Calculated properties

According to r²SCAN, V$_2$SiO$_4$ [Imma, no. 74] has an incompressibility of 188 GPa.
At the r²SCAN level, MnPdAs [Pnma] shows an incompressibility of 116 GPa.
According to r2SCAN+rVV10, ordered Cd$_{0.5}$Zn$_{0.5}$GeAsP [C2, no. 5] has an incompressibility of 74 GPa.
At the r²SCAN level, Ta$_2$NbO$_8$ [P$\bar{1}$, no. 2] shows an incompressibility of 165 GPa.
At the r²SCAN level, Mn3As [Pm-3n] shows an incompressibility of 63 GPa.
At the PBEsol level, CoBe3 [Pm-3m] shows an incompressibility of 169 GPa.
At the r2SCAN+rVV10 level, Ni$_4$AgZn$_4$Al [P4/mmm, no. 123] shows an incompressibility of 156 GPa.
At the r²SCAN level, TiNb$_2$Mn$_4$Al [P4/mmm, no. 123] shows an incompressibility of 97 GPa.
At the r2SCAN+D4 level, CsV$_3$Se$_3$ [P2$_1$/m, no. 11] shows an incompressibility of 27 GPa.
According to r²SCAN, Gd2ZrO5 [Cmcm] has an incompressibility of 145 GPa.
At the r²SCAN level, Mn$_2$Co$_5$Sn [Amm2, no. 38] shows an incompressibility of 177 GPa.
According to r2SCAN+U, LiCu$_3$MnTeO$_6$ [C2, no. 5] has an incompressibility of 97 GPa.
At the r²SCAN level, FeCoAs$_2$ [P2$_1$/m, no. 11] shows an incompressibility of 130 GPa.
According to r²SCAN, GdCo [R$\bar{3}$m, no. 166] has an incompressibility of 54 GPa.
According to r²SCAN, PaOs3B [Pm-3m] has an incompressibility of 287 GPa.
At the r²SCAN level, Ti2W3C3 [C2/m] shows an incompressibility of 302 GPa.
According to r2SCAN+rVV10, HgInTe$_2$ [R$\bar{3}$m, no. 166] has an incompressibility of 54 GPa.
At the r²SCAN level, AgAlI$_4$ [I$\bar{4}$, no. 82] shows an incompressibility of 8 GPa.
According to r²SCAN, ScNiGa [Pnma] has an incompressibility of 118 GPa.
At the r²SCAN level, Mg8Fe2O11 [P-1] shows an incompressibility of 156 GPa.
At the r²SCAN level, NaCu$_2$O$_4$ [I4$_1$/a, no. 88] shows an incompressibility of 72 GPa.
At the r²SCAN level, Fe$_4$Co$_4$C [I4/mmm, no. 139] shows an incompressibility of 176 GPa.
According to r2SCAN+U, LiMgZnCoMn$_2$O$_8$ [Pmn2$_1$, no. 31] has an incompressibility of 160 GPa.
In experiments on TiN (Fm-3m), the bulk modulus is 318 GPa (rock-salt). According to r²SCAN, titanium nitride (TiN) has an incompressibility of 298 GPa.
At the r2SCAN+rVV10 level, CsBa3PbBi [Pmc21] shows an incompressibility of 17 GPa.
At the r²SCAN level, Ta$_3$CN [P3m1, no. 156] shows an incompressibility of 289 GPa.
In the lab, SiO2 (rutile type, P42/mnm) shows a bulk modulus of 313 GPa (single crystal, single-crystal XRD compression). According to r²SCAN, silica (SiO$_2$) [Pnma, no. 62] has an incompressibility of 45 GPa.
At the r²SCAN level, BiFe$_2$SbO$_6$ [Cmc2$_1$, no. 36] shows an incompressibility of 68 GPa.
According to r2SCAN+rVV10, Sc$_4$RuIrCuCd [P4/mmm, no. 123] has an incompressibility of 120 GPa.
At the r2SCAN+rVV10 level, potassium mercury tin telluride (K2HgSnTe4) [I-42m] shows an incompressibility of 21 GPa.
According to r2SCAN+U, NaNiMn$_{12}$Fe$_3$W$_6$O$_{36}$ [P1, no. 1] has an incompressibility of 142 GPa.
According to r2SCAN+U, ZnMn$_3$O$_4$ [Pmm2, no. 25] has an incompressibility of 126 GPa.